We ran HSE06+D4 on the (11-20) face of rhombohedral ordered Hg0.8Zn0.2S (R3m, No. 160) (d_slab = 4.2 Å) and found that its calculated Eg is 2.26 eV.
We ran PBE on the (11-20) face of rhombohedral HfSiC2 (R3m, No. 160) (d_slab = 5.0 Å) (remark: doubtful: the gap is so narrow that the bands may be crossed or inverted) and found that its calculated min. direct gap is 0.064 eV.
We ran HSE06 on Se substituting for P in Al3PAsSb (P3m1) (1 in 4) and found that its calculated HOMO-LUMO energy gap ΔEHL is 0.000 eV.
We ran SevenNet-0 (machine-learned potential) on orthorhombic Mg2Ca2OF6 (Pmmn, No. 59) (remark: doubtful: the cell and its end members may not have kept one structure) and found that its Mg4OF6–Ca4OF6 mixing energy (P42/nmc endmembers as reference) is 29.14 meV per atom.
We ran PBE on the (110) surface of 3C-SiC (F-43m) (6.1 Å film, hydrogen-capped) and found that its ionization energy is 5.20 eV.
When the (001) surface of RuPd2NiGe2 (P-4m2) (12.8 Å film) is calculated with PBEsol, the calculated Eg is 0.00 eV.
We ran r2SCAN+rVV10 on a two-dimensional (2D) nanosheet of rhombohedral indium telluride (InTe) (R3m, No. 160) (1 monolayer) and found that its calculated min. direct gap is 2.132 eV. In experiments on InTe (P63/mmc), the band gap is 2.1 eV (film, 1 layer, scanning tunnelling spectroscopy).
When an Al atom occupying a Sn lattice site in zincblende Sn0.5Ge0.5 (doped with 12.5% aluminum) is calculated with PBEsol, the cell length a is 6.056 Å, the mean dopant–neighbour distance over the 4 closest atoms is 2.502 Å and the change in cell volume per atom is -2.592 %.
When the (110) face of B2 RhFe (Pm-3m, No. 221) (d_slab = 4.3 Å) is calculated with MACE-MPA-0 (machine-learned potential), the surface energy σ is 1.77 J/m².
When trigonal gallium aluminum nitride (GaAl2N3) (P3m1, No. 156) is calculated with PBEsol, the cell volume per atom is 10.8 Å^3/atom.
When trigonal calcium magnesium antimonide (CaMg2Sb2) (P-3m1, No. 164) is calculated with HSE06, the calculated Eg is 1.41 eV.
We ran MACE-MPA-0 (machine-learned potential) on a neutral vacant Te site in a sheet of B2S2Te (35-atom supercell, referenced to the pure elements) and found that its energy of formation is 0.53 eV.
When hexagonal WSeTe (P63mc, No. 186) is calculated with PET-OMAD-S+D3(BJ) (machine-learned potential), the cell volume per atom is 20.7 Å^3/atom.
When a two-dimensional (2D) nanosheet of monoclinic Ga3Te2Se (C2/m, No. 12) (2L) is calculated with HSE06@PBE, the ionization energy is 5.37 eV.
We ran LDA on the (100) surface of HfO2 (Pca21) (5.2 Å film) (remark: doubtful: it includes the strain energy of another functional's geometry) and found that its surface energy σ is 1.77 J/m².
When monoclinic TaTiGeSi3 (C2, No. 5) is calculated with PBE, the formation energy from the elements is -0.45 eV atom⁻¹.
When the (110) surface of zinc-blende AlAs (F-43m) (14.1 Å film) is calculated with RPBE (remark: doubtful: it includes the strain energy of another functional's geometry), the surface energy σ is 0.61 J/m².
We ran PBE+D3(BJ) on a Sn atom occupying a Sb lattice site in orthorhombic SbSI (Pnma, No. 62) (1 of 8 replaced) and found that its cell length a is 8.444 Å, its unit-cell edge length b is 4.031 Å, its c is 10.18 Å, its mean dopant–neighbour distance over the 3 closest atoms is 2.667 Å and its change in cell volume per atom is 0.170 %.
When neutral interstitial vanadium in hexagonal niobium vanadium molybdenum sulfide (NbVMo2S8) (P-6m2, No. 187) (simulation box of 36 atoms) is calculated with r2SCAN, the density of states within about 0.4 eV of the Fermi energy is 0.331 states/eV per atom, the degree of spin polarisation around EF is 1.81 %, the total magnetic moment per cell is 4.759 μ_B and the largest single-site spin moment (m_max) is 1.856 μ_B.
When Sc2GeSiO7 (Cm) is calculated with r2SCAN, the cell length a is 6.527 Å, the unit-cell edge length b is 8.599 Å, the c is 4.809 Å, the density is 3.817 g/cc, the avg. NN distance rNN is 1.746 Å and the β angle of the conventional unit cell is 102.7 deg.
We ran revPBE on orthorhombic tungsten titanium oxide (WTiO4) (Imm2, No. 44) and found that its density of states within about 0.2 eV of the Fermi energy is 0.292 states/eV per atom.
When the (100) face of orthorhombic nickel indium antimonide (Ni2InSb) (Pmn21, No. 31) (d_slab = 3.8 Å) is calculated with AM05, the density of states within about 0.2 eV of the Fermi energy is 0.780 states/eV per atom.
We ran PBE on a neutral vacant Li site in orthorhombic lithium sulfide (Li2S) (Immm, No. 71) (in-plane strain: +3.6% biaxial, plane: (110), cell size: 24 atoms, μ_Li at the Li-rich limit) and found that its energy of formation is 3.31 eV.
When the (100) face of orthorhombic V-Co-Ag compound VCoAg (Imm2, No. 44) (d_slab = 7.4 Å) is calculated with PBE (remark: doubtful), the density of states within about 0.2 eV of the Fermi energy is 1.111 states/eV per atom.
We ran PBEsol on monoclinic ordered Mg0.25Cd0.25Zn0.125Hg0.375Te (Cm, No. 8) and found that its MgCdHg2Te4–MgCdZn2Te4 mixing energy (Pmm2 endmembers as reference) is 1.009 meV per atom.
When an As atom occupying a N lattice site (site 1 of 4) in rhombohedral gallium indium nitride (Ga2InN3) (R3, No. 146) (1 of 12 replaced) is calculated with LDA (remark: doubtful: it includes the strain energy of another functional's geometry), the ΔE_sub is 1.76 eV.
We ran PBEsol on Ga substituting for Cd (site 1 of 3) in CdZnSSe (P3m1) (1 in 9) and found that its ΔE_sub is 0.94 eV.
We ran PBE on Mg2SnGeN4 (Pc) (remark: doubtful: it includes the strain energy of another functional's geometry) and found that its formation energy from the elements is -0.51 eV atom⁻¹.
We ran PBEsol on delta′-NbN (P63/mmc, No. 194) and found that its density of states within about 0.2 eV of the Fermi energy is 0.211 states/eV per atom and its mean Fermi velocity ⟨vF⟩ is 4.504 10⁵ m/s.
When the (010) face of orthorhombic yttrium oxide (Y2O3) (Pccn, No. 56) (d_slab = 6.1 Å) is calculated with PBE0@PBE, the ionization energy is 7.31 eV.
We ran r2SCAN on a neutral vacant Ba site in hexagonal Ba-Au compound BaAu2 (P6/mmm, No. 191) (supercell of 36 atoms, under barium-rich conditions) and found that its energy of formation is 3.45 eV.
We ran PBEsol on the (110) face of zinc telluride (ZnTe) (d_slab = 10.7 Å) and found that its ionization energy is 5.15 eV. Experimentally, it has an ionisation energy of 5.76 eV ((110) face).